{"compound": "tetragonal molybdenum dioxide", "system": "+1.2% [110]/[001] shear strain", "method": "vdW-DF", "remark": "doubtful: the run may have ended in a false, metastable or unconverged electronic or spin state", "net magnetic moment μ [Bohr magnetons per atom]": 0.00}
{"compound": "ZrTiTe4", "space_group": "C2/m", "system": "+2.4% uniaxial strain along [100], other dimensions held", "method": "rVV10", "DOS near EF (about ±0.2 eV) [states/eV per atom]": 0.409, "E_strain [meV atom⁻¹]": 2.189, "σ (uniaxial, tension positive) [GPa]": 0.908}
{"compound": "LaPdMnGe₂", "space_group": "I4̄m2, No. 119", "system": "under 10 GPa pressure", "method": "PBEsol+SOC", "DOS near EF (about ±0.2 eV) [states/eV per atom]": 0.602, "maximum site-projected spin moment [Bohr magnetons]": 3.124, "maximum absolute local orbital moment [Bohr magnetons]": 0.009}
{"compound": "InNH₂", "space_group": "R3m, No. 160", "method": "HSE06+D3(BJ)", "calculated band gap Eg [eV]": 3.26}
{"compound": "InGa₂AlP₄", "space_group": "P4̄2m, No. 111", "method": "GGA-PBEsol", "one-third of the trace of the high-frequency dielectric tensor": 10.20, "static refractive index n(0) averaged over directions": 3.193}
{"compound": "YTl₂BiSe₂S₂", "space_group": "P2/m, No. 10", "method": "DFT-LDA", "remark": "doubtful: it includes the strain energy of another functional's geometry", "mixing enthalpy with respect to P2/m YTl₂BiS₄ and P2/m YTl₂BiSe₄ [meV atom⁻¹]": 2.062}
{"compound": "ZnHg₃S₃Te", "space_group": "Pmn2₁, No. 31", "method": "HSE", "ΔEf [eV atom⁻¹]": -0.39}
{"compound": "Pb₃Sn₂S₅", "space_group": "R3̄m, No. 166", "method": "GGA-PBEsol", "V/N [Å3/atom]": 24.9}
{"compound": "Ti2Ir2BiSb", "space_group": "P-4m2", "method": "HSE", "calculated Eg^dir [eV]": 1.670}
{"compound": "K2NiF4-type rubidium tetrafluorozincate", "space_group": "I4/mmm, No. 139", "method": "G0W0+BSE", "ground-state direct-exciton binding energy [eV]": 2.262, "E_opt (first bright exciton) [eV]": 8.393, "n at 589 nm including e–h interaction": 1.453}
{"compound": "Mg₃CdTe₄", "space_group": "P4̄3m, No. 215", "system": "uniaxial strain ∥ [111]: -0.5%", "method": "GGA-PBEsol", "remark": "without LO-TO splitting", "highest-frequency Γ mode without LO–TO splitting [cm⁻¹]": 268}
{"compound": "Hf3BN", "space_group": "R3m", "method": "MACE-MPA-0 (machine-learned potential)", "elastic constant C44 [GPa]": 48.43, "VRH Poisson's ratio": 0.299, "longitudinal sound velocity vl (polycrystalline) [km s⁻¹]": 4.242, "aggregate shear-wave velocity VS [km s⁻¹]": 2.271, "Debye temperature (elastic) [K]": 305.3}
{"compound": "InLuZn", "space_group": "P6̄2m, No. 189", "method": "HSE", "V/N [Å3/atom]": 21.6}
{"compound": "chalcopyrite CuAlS2", "space_group": "I-42d", "method": "Hartree-Fock", "V/N [Å3/atom]": 21.2, "measured": "volume 18.57 Å³/atom (diffraction)"}
{"compound": "CrAl₅", "space_group": "P6₃22, No. 182", "method": "PBEsol+DMFT", "largest persistent d-electron local moment in the paramagnet [Bohr magnetons]": 0.332, "maximum equal-time d-shell moment [Bohr magnetons]": 2.068, "effective mass enhancement": 1.301}
{"compound": "D03-ordered triiron aluminide", "method": "HSE", "remark": "doubtful: the run may have ended in a false, metastable or unconverged electronic or spin state", "lowest ω_opt(Γ) (< 0 if imaginary) [cm⁻¹]": 158.7}
{"compound": "Al₃InSnO₈", "space_group": "Cm, No. 8", "method": "r²SCAN", "D_calc [g/cm3]": 4.871, "average nearest-neighbor distance [angstrom]": 1.854, "a-axis length [angstrom]": 12.14, "b-axis length [angstrom]": 3.090, "unit-cell edge length c [angstrom]": 9.597, "β (conventional cell) [degrees]": 123.1}
{"compound": "cadmium(II) oxide", "space_group": "Fm3̄m, No. 225", "method": "r2SCAN+D3(BJ)", "highest phonon frequency at q = 0 for the cell used in the calculation [cm⁻¹]": 466.9}
{"compound": "Zr₂CO", "space_group": "R3̄m, No. 166", "system": "uniaxial [0001] strain of +1%, laterally clamped", "method": "r²SCAN", "room-temperature resistivity [μΩ-cm]": 17.6}
{"compound": "hexagonal LiO", "space_group": "P63/mmc", "system": "+3% shear strain between [0001] and [11-20]", "method": "PBE0", "calculated Eg^dir [eV]": 5.130, "measured": "unstrained LiO (P63/mmc): optical gap 3.0 eV (powder, 295 K, UV/Vis diffuse reflectance)"}
{"compound": "Cd₃ZnSTe₃", "space_group": "R3m, No. 160", "method": "DFT-LDA", "ΔEf [eV atom⁻¹]": -0.42}
{"compound": "LuTaC₂", "space_group": "R3̄m, No. 166", "method": "GGA-PBEsol", "direction-averaged ρλ [10⁻¹⁶ Ω m²]": 27.03, "in-plane ρλ product [10⁻¹⁶ Ω m²]": 29.42, "ρλ product along [001] [10⁻¹⁶ Ω m²]": 23.26, "VRH Poisson's ratio": 0.197, "longitudinal sound velocity vl (polycrystalline) [km s⁻¹]": 6.043, "aggregate shear-wave velocity VS [km s⁻¹]": 3.712}
{"compound": "SrPtPdGa2", "space_group": "I-4m2", "method": "PET-OMAD-S (machine-learned potential)", "remark": "doubtful: it relaxed to a cell whose proportions differ from the given one's by over 8%", "ΔEf [eV atom⁻¹]": -0.75}
{"compound": "CsSr₂SbO", "space_group": "P4/mmm, No. 123", "method": "GGA-PBEsol", "compression modulus [GPa]": 40}